DFT results

Q: What does a Pourbaix diagram (r²SCAN+D4, with tabulated energies of ions and oxides) give for 1T'-MoTe2?
A: The share of its atoms other than O and H that dissolve or leave as gas at pH 0 and 0 V is 33 % and the volume of the solids with oxygen that it turns into at pH 0 and 0 V, over its own is 0.0.

Q: What does a Pourbaix diagram (r²SCAN+D4, with tabulated energies of ions and oxides) give for MoTeS (No. 51)?
A: The share of its atoms other than O and H that dissolve or leave as gas at pH 0 and 0 V is 67 % and the volume of the solids with oxygen that it turns into at pH 0 and 0 V, over its own is 0.0.

Q: What does a Pourbaix diagram (r²SCAN, with tabulated energies of ions and oxides) give for indium molybdenum telluride (InMo3Te3) (No. 176)?
A: The share of its atoms other than O and H that dissolve or leave as gas at pH 0 and 0 V is 57 %, the volume of the solids with oxygen that it turns into at pH 0 and 0 V, over its own is 0.0 and the driving force to decompose in water at pH 0 and 0 V is 0.74 eV per atom.